Simulation summary

Compound & Space group & System & experiment & Theory & Remark & Result \\
\hline
rhombohedral InSbGeSe$_{4}$ & R3m, No. 160 & - & - & LAK & - & calculated direct gap E$_{g}$,dir 0.931 eV \\
monoclinic Sn$_{2}$Pb$_{2}$STe$_{2}$Se & Pm, No. 6 & - & - & LDA & - & formation enthalpy -0.37 eV per atom \\
GeSiC & Imm2 & +3% uniaxial strain along [100] & - & vdW-DF3-opt2 & - & DOS near E$_{F}$ (about ±0.2 eV) 0.035 states/eV per atom; strain energy E$_{s}$ 8.794 meV atom⁻¹; σ$_{uniaxial}$ (tensile > 0) 6.609 GPa \\
cubic MnPt$_{3}$ & Pm-3m, No. 221 & using the MnFe$_{3}$ cell parameters & - & MACE-MPA-0 (machine-learned potential) & without LO-TO splitting & highest phonon wavenumber at q = 0 (without LO–TO splitting) 362 1/cm \\
triclinic Rb$_{2}$In$_{2}$SiGe$_{3}$O$_{12}$ & P1, No. 1 & - & - & r2SCAN+D3(BJ) & doubtful & directionally averaged hole effective mass (harmonic mean) 4.125 m_0 \\
γ-TiCu & P4/nmm, No. 129 & (100) in-plane biaxial strain of +2.4%, no out-of-plane cell relaxation & - & HSE06 & - & calculated band-gap energy 0.00 eV \\
tetragonal CGSe & I-42m, No. 121 & - & CuGaSe2 (chalcopyrite, I-42d): static permittivity = 11 (300 K, directional average (2 perpendicular + parallel)/3, IR reflectivity) & r²SCAN & - & static dielectric constant ε$_{0}$ 10.5 \\
ScRhAu2 & P4/mmm & -3% uniaxial strain along [110] & - & AM05 & - & DOS near E$_{F}$ (about ±0.2 eV) 0.121 states/eV per atom; σ$_{uniaxial}$ (tensile > 0) -7.287 GPa \\
Ga2AlN3 & P31m & - & Ga2AlN3 (alloy, P63mc): band gap = 4.09 eV (film, photoluminescence peak) & LDA & - & calculated direct gap E$_{g}$,dir 2.784 eV \\
Cu3Ag3O2 & P1 & - & - & optB88-vdW & - & calculated band-gap energy 0.00 eV \\
tetragonal GaAl$_{4}$As$_{2}$Sb$_{3}$ & I-4m2, No. 119 & - & - & GGA-PBEsol & doubtful & average electron effective mass 0.18 m_0 \\
trigonal Cd$_{3}$SeTe$_{2}$ & P-3m1, No. 164 & - & - & GGA-PBEsol & - & density ρ 7.323 g/cm³; ⟨d$_{NN}$⟩ 2.913 Å; a-axis lattice constant 4.133 Å; c-axis lattice parameter 10.29 Å; d$_{avg}$ (Cd site to first-shell neighbours) 2.929 Å \\
orthorhombic Al$_{6}$As$_{5}$Sb & C222, No. 21 & 1 GPa & - & r²SCAN & - & wavenumber of the lowest-lying optical phonon at the Brillouin zone centre (negative if imaginary) 84.56 1/cm; average lattice thermal conductivity at 300 K 52.09 W m⁻¹ K⁻¹; isotopically pure lattice thermal conductivity κ$_{pure}$ at 300 K, averaged over x, y and z 52.71 W m⁻¹ K⁻¹ \\
trigonal Ta$_{3}$ZrVN$_{5}$ & P3m1, No. 156 & using the Ta$_{3}$NbVN$_{5}$ cell parameters & - & GGA-PBEsol & - & ab-plane electron-phonon resistivity at 300 K 17.19 uOhm cm; phonon-limited resistivity along the c axis at 300 K 108.5 uOhm cm; electron-phonon interaction constant lambda 0.217; electronic mean free path at T = 300 K 16.18 nm \\
tetragonal FrNa$_{2}$TaO$_{4}$ & I-42m, No. 121 & - & - & HISS & - & incompressibility 41 GPa \\
orthorhombic Hg$_{3}$STe$_{2}$ & Imm2, No. 44 & - & - & r²SCAN & - & formation enthalpy -0.19 eV per atom \\
tetragonal MgCd$_{2}$ZnTe$_{4}$ & I-4, No. 82 & - & - & GGA-PBEsol & doubtful & average electronic part of the relative permittivity 7.912; average lattice thermal conductivity at 300 K 4.884 W m⁻¹ K⁻¹; lattice thermal conductivity κ$_{⊥}$ (normal to c) at 300 K 4.992 W m⁻¹ K⁻¹; lattice thermal conductivity κ$_{L}$ along c at 300 K 4.668 W m⁻¹ K⁻¹; isotopically pure lattice thermal conductivity κ$_{pure}$ at 300 K, averaged over x, y and z 4.953 W m⁻¹ K⁻¹; direction-averaged n(0) 2.813 \\
Ga7NP3Bi3 & R3m & - & - & r²SCAN & - & density ρ 6.152 g/cm³; ⟨d$_{NN}$⟩ 2.362 Å; a-axis lattice constant 4.012 Å; c-axis lattice parameter 70.97 Å; avg. NN distance at the Bi site (4 neighbors) 2.672 Å \\
LiAg3I4 & I-42m & +3% biaxial strain in the (001) plane, other dimensions held & - & GGA-PBEsol & - & static dielectric constant ε$_{0}$ 6.8 \\
RhCo4 & I4/m & - & - & PBEsol+SOC & - & magnetic moment per atom 1.51 μ_B/atom \\
α-NiS & P63/mmc & - & NiS (R3m): highest zone-centre phonon = 370 cm⁻¹ (Raman) & BLYP & without LO-TO splitting & highest phonon wavenumber at q = 0 (without LO–TO splitting) 267 1/cm \\
orthorhombic Sc$_{4}$Zn$_{3}$CuSn$_{4}$ & Imm2, No. 44 & - & - & HSE06 & - & calculated band-gap energy 0.00 eV \\
hexagonal ScCu$_{2}$Al$_{3}$ & P6/mmm, No. 191 & - & - & r2SCAN+SOC & - & atomic volume 15.6 A^3/atom \\
hexagonal TlBr$_{2}$I & P6$_{3}$/mmc, No. 194 & - & - & LDA & - & C$_{44}$ -1.37 GPa \\
TiSiO4 & F-43m & +3% biaxial strain in the (001) plane, other dimensions held & - & GGA-PBEsol & - & calculated direct gap E$_{g}$,dir 3.919 eV \\
rhombohedral PdCu$_{2}$Sn$_{4}$ & R-3m, No. 166 & - & - & SevenNet-0 (machine-learned potential) & - & incompressibility 71 GPa \\
cubic NiCuTe & F-43m, No. 216 & - & - & PBEsol+DMFT & - & largest screened d-shell local moment in the paramagnetic phase 0.073 μ_B; highest instantaneous on-site magnetic moment of the d electrons 0.928 μ_B; quasiparticle mass renormalization 1.206 \\
rhombohedral MgSc$_{2}$GeO$_{6}$ & R3, No. 146 & using the MgSc$_{2}$SnO$_{6}$ cell parameters & - & r²SCAN & without LO-TO splitting & highest phonon wavenumber at q = 0 (without LO–TO splitting) 610 1/cm \\
cubic Fe$_{7}$Ni & Im-3m, No. 229 & - & - & WC & - & magnetic moment per atom 2.21 μ_B/atom \\
rhombohedral Pb$_{3}$GeSi$_{10}$ & R3m, No. 160 & - & - & HSE06 & - & DOS near E$_{F}$ (about ±0.4 eV) 0.074 states/eV per atom \\
orthorhombic CsRbAgSb & Ama2, No. 40 & - & - & r2SCANh & - & atomic volume 40.5 A^3/atom \\
cubic Na$_{3}$AgCl$_{3}$Br & Pm-3m, No. 221 & - & - & OFR2 & - & calculated band-gap energy 1.86 eV \\